Calculated properties

At the DFT (r2SCAN) level, TaW (Cmmm) shows an electron-phonon coupling strength of 0.45, a relative contribution of the three lowest phonon branches to λ of 62 %, a SC transition temperature (Tc) of 0.58 K, an anisotropic superconducting transition temperature of 0.71 K, a McMillan superconducting critical temperature of 0.68 K and a critical temperature T_c estimated with the Allen–Dynes equation of 0.69 K.
According to DFT (r2SCAN), orthorhombic tungsten monoboride has an electron-phonon coupling strength of 0.67, a relative contribution of the three lowest phonon branches to λ of 42 %, a SC transition temperature (Tc) of 5.7 K, an anisotropic superconducting transition temperature of 6.0 K, a McMillan superconducting critical temperature of 6.4 K and a critical temperature T_c estimated with the Allen–Dynes equation of 6.6 K. Measurements on WB (Cmcm) find a superconducting temperature of 2.8 K (by magnetic measurements).
At the DFT (r2SCAN) level, DyCuCd (P-62m) shows an electron-phonon coupling strength of 0.33, a relative contribution of the three lowest phonon branches to λ of 22 %, a superconducting transition temperature neglecting 4f magnetic moments of 0.00 K, a SC transition temperature including gap anisotropy in the absence of 4f moments of 0.00 K, a renormalized Sommerfeld coefficient γ_0(1 + λ_ep) of 4.7 mJ/(K² mol of formula units) and a total density of states at E_F (spin up + spin down) of 0.50 per eV per atom.
According to PBEsol + spin-orbit coupling, SnNb2Ta (P42/mmc, tetragonal) has an electron-phonon coupling strength of 1.36, a relative contribution of the three lowest phonon branches to λ of 31 %, a SC transition temperature (Tc) of 14 K, an anisotropic superconducting transition temperature of 14 K, a McMillan superconducting critical temperature of 13 K and a critical temperature T_c estimated with the Allen–Dynes equation of 15 K. Experiment gives SnNb2Ta (Pm-3n) a superconducting temperature of 16.4 K.
According to DFT (r2SCAN), Ni2LaGeAs (P4/nmm, tetragonal) has an electron-phonon coupling strength of 0.44, a relative contribution of the three lowest phonon branches to λ of 38 %, a SC transition temperature (Tc) of 0.47 K, an anisotropic superconducting transition temperature of 1.1 K, a McMillan superconducting critical temperature of 0.55 K and a critical temperature T_c estimated with the Allen–Dynes equation of 0.56 K.
At the DFT (r2SCAN) level, RhTe (rhodium monotelluride) (P63/mmc, hexagonal) shows an electron-phonon coupling strength of 0.64, a relative contribution of the three lowest phonon branches to λ of 44 %, a SC transition temperature (Tc) of 2.5 K, an anisotropic superconducting transition temperature of 3.1 K, a McMillan superconducting critical temperature of 2.7 K and a critical temperature T_c estimated with the Allen–Dynes equation of 2.8 K.
At the DFT (r2SCAN) level, Ga2Ni6Tm3 (Im-3m, cubic) shows an electron-phonon coupling strength of 0.37, a relative contribution of the three lowest phonon branches to λ of 4 %, a superconducting transition temperature neglecting 4f magnetic moments of 0.15 K, a SC transition temperature including gap anisotropy in the absence of 4f moments of 0.24 K, a superconducting transition temperature from the McMillan equation without 4f moments of 0.17 K and a critical temperature T_c from the Allen–Dynes formula with the 4f electrons treated as nonmagnetic of 0.17 K.
According to DFT (PBEsol), Pd4Ca4Si3 (C2/c, monoclinic) has an electron-phonon coupling strength of 0.37, a relative contribution of the three lowest phonon branches to λ of 9 %, a SC transition temperature (Tc) of 0.14 K, an anisotropic superconducting transition temperature of 0.17 K, a McMillan superconducting critical temperature of 0.17 K and a critical temperature T_c estimated with the Allen–Dynes equation of 0.17 K.
According to DFT (r2SCAN), antiperovskite SnSc3C has an electron-phonon coupling strength of 0.19, a relative contribution of the three lowest phonon branches to λ of 5 %, a SC transition temperature (Tc) of 0.00 K, an anisotropic superconducting transition temperature of 0.00 K, a renormalized Sommerfeld coefficient γ_0(1 + λ_ep) of 7.3 mJ/(K² mol of formula units) and a total density of states at E_F (spin up + spin down) of 0.52 per eV per atom.
At the DFT (r2SCAN) level, Nb2Ge (I4/mcm, tetragonal) shows an electron-phonon coupling strength of 0.72, a relative contribution of the three lowest phonon branches to λ of 37 %, a SC transition temperature (Tc) of 5.3 K, an anisotropic superconducting transition temperature of 6.5 K, a McMillan superconducting critical temperature of 5.6 K and a critical temperature T_c estimated with the Allen–Dynes equation of 5.8 K. When Nb2Ge (phase not stated) is measured, the superconducting temperature is 1.9 K.
According to DFT (r2SCAN), CaRhSn2 (Cmcm) has an electron-phonon coupling strength of 0.29, a relative contribution of the three lowest phonon branches to λ of 24 %, a SC transition temperature (Tc) of 0.00 K, an anisotropic superconducting transition temperature of 0.00 K, a renormalized Sommerfeld coefficient γ_0(1 + λ_ep) of 4.3 mJ/(K² mol of formula units) and a total density of states at E_F (spin up + spin down) of 0.35 per eV per atom.
At the PBEsol + spin-orbit coupling level, ScTeS (Cmcm, orthorhombic) shows an electron-phonon coupling strength of 0.32, a relative contribution of the three lowest phonon branches to λ of 32 %, a SC transition temperature (Tc) of 0.00 K, an anisotropic superconducting transition temperature of 0.00 K, a renormalized Sommerfeld coefficient γ_0(1 + λ_ep) of 3.0 mJ/(K² mol of formula units) and a total density of states at E_F (spin up + spin down) of 0.32 per eV per atom.
At the DFT (r2SCAN) level, Ti4C3O (Cmmm, orthorhombic) shows an electron-phonon coupling strength of 0.37, a relative contribution of the three lowest phonon branches to λ of 21 %, a SC transition temperature (Tc) of 0.46 K, an anisotropic superconducting transition temperature of 0.63 K, a McMillan superconducting critical temperature of 0.53 K and a critical temperature T_c estimated with the Allen–Dynes equation of 0.54 K.
At the DFT (r2SCAN) level, Zr2InN (R-3m) shows an electron-phonon coupling strength of 0.45, a relative contribution of the three lowest phonon branches to λ of 27 %, a SC transition temperature (Tc) of 0.86 K, an anisotropic superconducting transition temperature of 0.92 K, a McMillan superconducting critical temperature of 1.0 K and a critical temperature T_c estimated with the Allen–Dynes equation of 1.0 K.
At the DFT (r2SCAN) level, SnGaRh4Mg2 (P4/mmm, tetragonal) shows an electron-phonon coupling strength of 0.07, a relative contribution of the three lowest phonon branches to λ of 24 %, a SC transition temperature (Tc) of 0.00 K, an anisotropic superconducting transition temperature of 0.00 K, a renormalized Sommerfeld coefficient γ_0(1 + λ_ep) of 4.6 mJ/(K² mol of formula units) and a total density of states at E_F (spin up + spin down) of 0.23 per eV per atom.
According to DFT (PBEsol), gupeiite (triiron silicide) has an electron-phonon coupling strength in the minority spin channel of 0.36 and a λ_tr (minority spin) of 0.37.
According to DFT (r2SCAN), Au5Ba (P6/mmm, hexagonal) has an electron-phonon coupling strength of 0.71, a relative contribution of the three lowest phonon branches to λ of 45 %, a SC transition temperature (Tc) of 1.8 K, an anisotropic superconducting transition temperature of 1.9 K, a McMillan superconducting critical temperature of 2.0 K and a critical temperature T_c estimated with the Allen–Dynes equation of 2.0 K. In experiments on it, the superconducting temperature is 0.7 K.
At the DFT (r2SCAN) level, ordered W0.25Mo0.75 (Fm-3m, cubic) shows an electron-phonon coupling strength of 0.36, a relative contribution of the three lowest phonon branches to λ of 24 %, a SC transition temperature (Tc) of 0.17 K, an anisotropic superconducting transition temperature of 0.26 K, a McMillan superconducting critical temperature of 0.19 K and a critical temperature T_c estimated with the Allen–Dynes equation of 0.19 K.
According to PBEsol + spin-orbit coupling, Zr6GaBi2 (P-62m) has an electron-phonon coupling strength of 0.16, a relative contribution of the three lowest phonon branches to λ of 18 %, a SC transition temperature (Tc) of 0.00 K, an anisotropic superconducting transition temperature of 0.00 K, a renormalized Sommerfeld coefficient γ_0(1 + λ_ep) of 8.2 mJ/(K² mol of formula units) and a total density of states at E_F (spin up + spin down) of 0.33 per eV per atom.
At the PBEsol + spin-orbit coupling level, HgPt5P (P4/mmm, tetragonal) shows an electron-phonon coupling strength of 0.28, a relative contribution of the three lowest phonon branches to λ of 30 %, a SC transition temperature (Tc) of 0.00 K, an anisotropic superconducting transition temperature of 0.00 K, a renormalized Sommerfeld coefficient γ_0(1 + λ_ep) of 9.6 mJ/(K² mol of formula units) and a total density of states at E_F (spin up + spin down) of 0.46 per eV per atom.
At the DFT (r2SCAN) level, Nb (niobium) (Im-3m, cubic) shows an electron-phonon coupling strength of 1.60, a SC transition temperature (Tc) of 17 K, an anisotropic superconducting transition temperature of 17 K, a McMillan superconducting critical temperature of 14 K, a critical temperature T_c estimated with the Allen–Dynes equation of 16 K and a superconducting pairing gap of 3.2 meV. Experimentally, it has an electron–phonon coupling constant of 0.97 (empirical, from tunnelling and Tc data) and a superconducting temperature of 9.2 K (bcc).
At the DFT (r2SCAN) level, gamma′-AlCu3 shows an electron-phonon coupling strength of 0.28, a relative contribution of the three lowest phonon branches to λ of 29 %, a SC transition temperature (Tc) of 0.00 K, an anisotropic superconducting transition temperature of 0.00 K, a renormalized Sommerfeld coefficient γ_0(1 + λ_ep) of 3.7 mJ/(K² mol of formula units) and a total density of states at E_F (spin up + spin down) of 0.31 per eV per atom.
At the DFT (r2SCAN) level, Rh2LaP2 (P4/nmm, tetragonal) shows an electron-phonon coupling strength of 0.48, a relative contribution of the three lowest phonon branches to λ of 15 %, a SC transition temperature (Tc) of 1.2 K, an anisotropic superconducting transition temperature of 1.5 K, a McMillan superconducting critical temperature of 1.4 K and a critical temperature T_c estimated with the Allen–Dynes equation of 1.4 K.
At the DFT (r2SCAN) level, ScNi3Ga2 (P63/mmc) shows an electron-phonon coupling strength of 0.22, a relative contribution of the three lowest phonon branches to λ of 19 %, a SC transition temperature (Tc) of 0.00 K, an anisotropic superconducting transition temperature of 0.00 K, a renormalized Sommerfeld coefficient γ_0(1 + λ_ep) of 8.3 mJ/(K² mol of formula units) and a total density of states at E_F (spin up + spin down) of 0.48 per eV per atom.